| formula | space group | system | expt. | functional | remark | result |
|---|---|---|---|---|---|---|
| (100)-oriented YTaO4 surface | Pmn21 | thickness t = 8.9 Å | bulk YTaO4 (C2/c): band gap 5.0 eV (transmittance) | DFT (PBEsol) | - | calculated lowest direct bandgap 3.015 eV |
| (100)-oriented BaAu2GaGe surface | P4/nmm | thickness t = 6.9 Å | - | HSE12s+SOC | doubtful: it includes the strain energy of another functional's geometry | specific surface energy 0.75 J/m2 |
| RbKMg6Cd2P6 | Fmm2 | - | - | DFT (PBEsol) | - | mixing energy relative to KMg3CdP3 and RbMg3CdP3 in the Pmm2 structure 0.359 meV per atom |
| Y6In2N | Fm-3m | - | - | DFT (PBEsol) | without LO-TO splitting | ω_max(Γ) 407 cm^-1 |
| Cs2BrClF12 | R-3 | - | - | hybrid DFT (HSE06) | - | mixing energy relative to CsClF6 and CsBrF6 in the R-3 structure 0.229 meV per atom |
| KVH2Cl2 | P4/mmm | - | - | hybrid DFT (HSE06) | - | net magnetic moment μ 0.33 μB/atom |
| In2GaTe2Se | I4mm | neutral Se-on-Te antisite (next to 1 Ga and 5 In), 30-atom cell | - | DFT (PBEsol) | - | electronic density of states near the Fermi level (within about 0.4 eV) 0.435 states/eV per atom |
| RuPdAs | F-43m | - | - | PET-OMAD-S (machine-learned potential) | - | atomic volume 15.6 Å³/atom |